formula & space group & case & method & remark & result & experimental value \\
\hline
WSi₂ & Fm3̄m, No. 225 & - & PBEsol & - & volume 17 Å³ per atom & WSi2 (I4/mmm): volume 13.48 Å³/atom (diffraction) \\
WNI & - & freestanding sheet, same cell size and shape as WNBr & PBE & - & mean distance to the nearest neighbour 2.313 Å; height between the outermost atoms 3.047 Å; mean distance from the I site to its 3 nearest neighbours 2.949 Å & - \\
Si2CGe & Pm & +2.4% uniaxial strain along [001] & PBEsol & - & calculated band gap 0.0 eV & - \\
CaSe & Fm3̄m, No. 225 & - & LDA & - & calculated band gap 1.7 eV & band gap 3.85 eV (NaCl type, single crystal, 2 K, indirect, X conduction band to Gamma valence band) \\
ordered GaP₀.₅As₀.₅ & P2₁3, No. 198 & - & PBE & - & volume 21 Å³ per atom & - \\
Fe2CoNi & P2/m & -2.4% biaxial strain in the (100) plane, other dimensions held & PBE & - & net magnetic moment 1.9 μB per atom & - \\
ordered Ge₀.₅SiSn₀.₅C & Imm2, No. 44 & +1.5% (010) biaxial strain & LDA & - & volume 15 Å³ per atom & - \\
PbCdTe₂ & P3m1, No. 156 & under an applied pressure of 1.5 GPa & PBE & - & hole mass (harmonic mean over directions) 0.384 m_e & - \\
β-quartz SiO₂ & - & - & non-SCC DFTB (tight binding) & - & energy relative to the P6322 structure -6.35 meV/atom & - \\
MnTe & Cmc2₁, No. 36 & +1.5% uniaxial deformation along [010] & vdW-DF2 & doubtful: the k-points may have missed a band edge, or a crossing of bands & mean electron effective mass 2.00 electron masses & - \\
GaTaO4 & Cmc21 & - & LDA & doubtful & hole mass (harmonic mean over directions) 1.408 m_e & - \\
rocksalt InN & - & under an applied pressure of 6 GPa & PBE+rVV10L & without LO-TO splitting & highest zone-center phonon frequency 299 cm⁻¹ & InN (F-43m): highest zone-centre phonon 457 cm⁻¹ (film, Raman scattering) \\
Cs₂RbI₃ & I4/mmm, No. 139 & -1.5% uniaxial deformation along [001] & WC & - & calculated band gap 3.9 eV & - \\
Cu2O & Pn-3m & - & rev-vdW-DF2 & - & calculated smallest direct gap 0.560 eV & band gap 2.17 eV (cuprite) \\
HfIn₃N₄ & Pm3̄m, No. 221 & - & MACE-MPA-0 (machine-learned potential) & - & bulk modulus 160 GPa & - \\
Zr₂O₃S & Pmm2, No. 25 & - & SevenNet-0+D3(BJ) (machine-learned potential) & doubtful: it relaxed to a cell whose proportions differ from the given one's by over 8%; without LO-TO splitting & highest zone-center phonon frequency 730 cm⁻¹ & - \\
Si-XII & - & - & r2SCAN & - & volume 18 Å³ per atom & Si (Fd-3m): volume 20.02 Å³/atom (300 K, diffraction) \\
WSTe & - & freestanding sheet, biaxial in-plane strain ε = -0.5% & PBE0@PBE & doubtful & ionization potential 4.9 eV & - \\
MnMgCl₂Br₂ & C2/m, No. 12 & - & r²SCAN0 & - & largest spin moment on one atom 4.557 μB & - \\
KNaTiF₆ & F4̄3m, No. 216 & - & PBE & without LO-TO splitting & highest zone-center phonon frequency 589 cm⁻¹ & - \\
Ta₃TiSi₈ & C222, No. 21 & - & r2SCAN & - & volume 14 Å³ per atom & - \\
tetragonal PtS & - & +1% (100) biaxial strain & PBEsol & - & calculated smallest direct gap 0.298 eV & unstrained PtS (P42/mmc): optical gap 0.8 eV (298 K) \\
CsTlCl3 & Fm-3m & -1% biaxial strain in the (001) plane & GLLB-SC & - & calculated smallest direct gap 2.104 eV & - \\
Ag2ClBr & P3m1 & - & PBEsol & - & density 5.047 g/cm³; mean distance to the nearest neighbour 2.578 Å; lattice constant a 4.274 Å; lattice constant c 6.888 Å; mean distance from the Ag site to its 4 nearest neighbours 2.608 Å & - \\